Calculated properties

| crystal | symmetry | system | theory | remark | result | observed |
|---|---|---|---|---|---|---|
| Ga2PAs | Pmc21 | Al substituting for Ga (site 4 of 4), 12.5% Al | HSE06 | - | calculated maximum gap around the Fermi energy 1.963 eV; calculated energy gap between occupied and unoccupied states 1.963 eV | undoped Ga2PAs (alloy, F-43m): band gap 2.0 eV (300 K) |
| V | Im-3m | (10-10) surface, 11.1 Å film | rev-vdW-DF2 | doubtful: it includes the strain energy of another functional's geometry | γ_surf 2.9 J m⁻² | V (bcc, Im-3m): mean surface energy 2.5 J/m² |
| Zr-Pt-Cu-Al compound Zr3PtCu2Al3 | P-62m | (10-10) surface plane, 5.7 Å thick film | r2SCAN+SOC | - | calculated energy gap 0.0 eV | - |
| Y-Pd-Ag compound Y3PdAg2 | P-3m1 | (11-20) surface plane, 5.0 Å thick film | HSE06 | - | WF 3.1 eV | - |
| titanium zinc arsenide (Ti6ZnAs2) | P31m | - | LDA | - | DOS within ~0.4 eV of E_F 0.847 states/eV per atom | - |
| Fe-Al compound Fe7Al2 | P-3m1 | neutral vacancy on the Al sublattice (V_Al), supercell of 36 atoms | PBEsol | - | average outward displacement of the defect's nearest neighbors -0.070 Å; maximum host-atom displacement Δr_max 0.384 Å | - |
| A15 trichromium silicide | - | - | PBEsol | - | DOS within ~0.4 eV of E_F 0.682 states/eV per atom | - |
| ordered Ga0.625Al0.375Sb | Cmm2 | neutral antisite Al on the Ga sublattice (Al_Ga) (site 1 of 4), supercell of 32 atoms | HSE06 | - | calculated maximum gap around the Fermi energy 1.200 eV; calculated energy gap between occupied and unoccupied states 1.200 eV | - |
| MgY2Rh3 | P-3m1 | - | PET-OMat-S (machine-learned potential) | - | volume 19 Å³/atom | - |
| Hf-Pd-Cu compound HfPd2Cu | I4/mmm | - | SevenNet-0 (machine-learned potential) | - | shear modulus (VRH average) 29.00 GPa; Young's modulus E in the Hill approximation 82.12 GPa; stiffness matrix element C11 181.0 GPa; stiffness matrix element C12 170.8 GPa; stiffness matrix element C13 129.2 GPa; stiffness matrix element C33 242.1 GPa | - |
| vanadium tantalum niobium carbide (VTa2NbC4) | R-3m | (11-20) surface plane, 6.2 Å thick film | HSE12 | doubtful: it includes the strain energy of another functional's geometry | γ_surf 3.5 J m⁻² | - |
| Mg-Ru-In compound MgRuIn2 | Cmcm | (110) surface plane, 9.7 Å thick film | HSE06 | - | DOS within ~0.2 eV of E_F 0.477 states/eV per atom | - |
| Ag-Cu compound Ag7Cu2 | P-3m1 | - | r2SCAN | - | cell parameter a 2.861 Å; c 20.42 Å | - |
| lithium niobite (LiNbO2) | R3m | Mo substitutional on Nb (Mo_Nb), site fraction 1/13 | DD-RSH-CAM | doubtful: the run may have ended in a false, metastable or unconverged electronic or spin state | calculated maximum gap around the Fermi energy 1.905 eV; calculated energy gap between occupied and unoccupied states 0.000 eV; largest single-site spin moment (m_max) 0.419 Bohr magnetons | - |
| ScHfAu4 | P4/mmm | (110) surface, 9.9 Å film | r2SCAN+D3(BJ) | - | WF 4.5 eV | - |
| ZnIn2GeN4 | I-42m | - | HSE06 | - | calculated minimum direct band gap 1.550 eV | - |